## eulytite (bismuth orthosilicate)
r2SCAN results
elastic constant C33: 144 GPa
elastic constant C44: 53.5 GPa
elastic constant C66: 53.5 GPa

## α-strontium phosphate (No. 166)
PET-OMAD, Reuss's bound at 300 K, on a structure that the potential relaxed and DFT didn't results
bulk modulus: 82 GPa
measured: bulk modulus 89.5 GPa (powder, room-temperature synchrotron XRD in multianvil press to 20 GPa)

## γ-indium monoselenide (No. 160)
optB88-vdW results
volume: 30.3 Å³ per atom

## zinc-blende gallium nitride
vdW-DF3-opt2 results
TO phonon at Γ: 529 cm⁻¹
measured: zone-centre TO phonon 555 cm⁻¹ (zincblende, 298 K, Raman)

## hexagonal CrH (P63/mmc)
AM05 results
isotropic shear modulus: 177 GPa
isotropic Young's modulus: 436 GPa
isotropic Poisson's ratio: 0.231
elastic constant C11: 473 GPa
elastic constant C12: 179 GPa
elastic constant C13: 153 GPa

## layered VLiO2 (No. 166)
revPBE results
spin moment of V: 1.30 μB

## Ti5Ge3 (No. 193)
MS2 results
volume: 15.8 Å³ per atom
measured: volume 16.06 Å³/atom (diffraction)

## thallium arsenic selenide (Tl3AsSe3) (No. 160), at the r2SCAN+rVV10 geometry
QSGW with the vertex results
calculated band gap: 1.46 eV
measured: band gap 1.3 eV